First-principles data

DFT-r2SCAN predicts that Cu2Ag (I4/mmm) has a modulus of elasticity in shear of 28 GPa and a Young's modulus (Y) of 79 GPa.
DFT-HSE06 predicts that Zn2GeS4 (I-42m, No. 121) has a calculated minimum vertical gap between the valence and conduction bands of 3.62 eV and a calculated band gap in the presence of spin-orbit coupling of 3.60 eV.
DFT-r2SCAN gives the (111) L12 Ni3Fe surface a surface energy of 2.26 J/m^2.
DFT-r2SCAN predicts that the (10-13) GaTi4N2 surface (P63/mmc, No. 194) has a surface energy of 1.99 J/m^2.
RPBE predicts that the (110) surface of SrAu2Zn9 (I41/amd) (slab: large) (remark: relaxed again to a volume 8% larger than its try's) has a RPBE adsorption energy of Cl of -1.72 eV, a ΔE_ads(OH) at the RPBE level of -0.91 eV and a relative adsorption energy Ead(Cl) − Ead(OH) at the RPBE level of -0.81 eV.
DFT-r2SCAN predicts that the (111) TaThN3 surface (Pnma, No. 62) has an ionisation energy of 4.37 eV.
optB86b-vdW predicts that cesium silver bismuth bromide double perovskite has a formation enthalpy of -1.16 eV/atom.
r²SCANh predicts that V7RhAg8F48 (R-3, No. 148) has a calculated band gap of 0.79 eV.
r²SCAN, against HSE06's band edges predicts that a S vacancy in ordered Mg0.4Cd0.2Zn0.4S (I-4m2, No. 119) has a min(ET − EV, EC − ET) for the deepest defect level of 1.23 eV.
RPBE predicts that the (11-20) Ga2Co3Mn3 surface (R3m, No. 160) (slab: large) has a RPBE adsorption energy of O of -0.885 eV.
DFT-r2SCAN predicts that AuBi15Lu16O48 (P1, No. 1) has a calculated density of 9.41 g/cm^3 and a cohesive energy of the solid of 5.51 eV/atom.
DFT-r2SCAN predicts that magnesium arsenate (R-3m, No. 166) has a calculated band gap of 3.66 eV.
r²SCAN+rVV10 predicts that RhBaAs (P213, No. 198) has a surface energy of the most stable facet and termination of 0.85 J/m^2.
r²SCAN with spin-orbit coupling predicts that chalcopyrite SnBeAs2 (I-42d, No. 122) (temperature: 300, doping: 20) has a transport effective mass of electrons for n = 10²⁰ cm⁻³ at room temperature of 0.38 m₀, a doping-optimized n-type power factor at room temperature for a 10 fs scattering time of 6.7 μW/(cm K²), a best-axis power factor S²σ at optimal electron doping at room temperature for a relaxation time of 10 fs of 9.5 μW/(cm K²), a p-type conductivity mass at room temperature and a doping level of 10²⁰ cm⁻³ of 0.41 m₀, a maximum p-type power factor at room temperature (τ = 10 fs) of 6.3 μW/(cm K²) and a p-type PF_max (best axis, 300 K, τ = 10 fs) of 6.6 μW/(cm K²).
DFT-r2SCAN predicts that AlMn5 (Cmmm, No. 65) has an atomic volume of 13.8 Å3/atom.
DFT-r2SCAN gives Zr2PtSi2 (Immm) a formation enthalpy of -1.10 eV/atom.
r²SCAN+DMFT at 600 K with a fixed double counting predicts that Ni5Ca (P6/mmm, No. 191) (double counting: fixed, kelvin: 600) has a magnetic-ion character at the poorer band edge in DMFT, set to 0 if gapless or if a wide band determines the gap of 0.00 %.
DFT-r2SCAN predicts that a H interstitial defect in Ni7B3 (P63mc, No. 186) has an E_bind (single H interstitial) of -0.15 eV, a change in cell volume induced by one extra hydrogen atom of 3.1 Å³ and a H-induced change in net cell magnetic moment (one atom added) of 0.00 μB.
When HgSe (F-43m) is measured, the band gap is 0.0 eV (zero-gap material). evGW0 predicts that cinnabar-type mercury selenide has a calculated band gap of 1.57 eV.
r²SCAN+rVV10 predicts that CsSmCdTe3 (Cmcm) has a compression modulus of 21 GPa.
As measured, MgTa2O6 (P42/mnm) has a band gap of 4.28 eV (absorption edge in optical transmission). DFT-HSE06 predicts that MgTa2O6 (P42/mnm) has a calculated band gap of 4.46 eV.
DFT-r2SCAN gives Hf15HgC8N8 (P1) a compression modulus of 250 GPa.
DD-r²SCANH with spin-orbit coupling predicts that Cu2MgSiTe3S (Cm) has a minimum direct energy gap less the fundamental gap with the dielectric-dependent hybrid DD-r²SCANH of 0.05 eV.
DFT-HSE06 predicts that HfRa4O6 (R-3c, No. 167) has a calculated minimum vertical gap between the valence and conduction bands of 3.72 eV.
DFT-r2SCAN gives MgAlO5P (P21/c, No. 14) a net magnetic moment μ of 0.00 Bohr magnetons per atom.
r²SCAN+rVV10 gives LiNaTe (Pnma, No. 62) a formation enthalpy of -1.17 eV/atom.
DFT-HSE06 predicts that CaHfB2O6 (R-3, No. 148) has a calculated minimum vertical gap between the valence and conduction bands of 7.00 eV.
DFT-r2SCAN predicts that PaCa2P3 (C2/m, No. 12) has a crystal elongation from the Wulff construction of 1, an equilibrium crystal shape (ECS) flatness of 1.007, a percentage of total facet area from the dominant form in the equilibrium morphology of 67 %, an area-weighted mean surface energy from the Wulff construction of 0.72 J/m^2, a formation energy of a 5-nanometer particle of -1.322 eV/atom and a sphericity Ψ of the equilibrium particle shape of 0.81.
DFT-HSE06 gives AuSCN (R3m, No. 160) a calculated minimum vertical gap between the valence and conduction bands of 2.73 eV and a calculated band gap in the presence of spin-orbit coupling of 2.06 eV.
DFT-r2SCAN gives interstitial Cl in ZrAl4C4 (P-3m1) an E_bind (single Cl interstitial) of -3.76 eV, a change in cell volume induced by one extra chlorine atom of 22.3 Å³ and a Cl-induced change in net cell magnetic moment (one atom added) of 0.00 μB.
DFT-r2SCAN predicts that the (0001) GaHf4C2 surface (R-3m, No. 166) has a r2SCAN molecular adsorption energy of H2O of -0.82 eV.
DFT-r2SCAN predicts that the (100) Al24Ga7CoN32 surface (Cm, No. 8) has a surface energy of 2.27 J/m^2.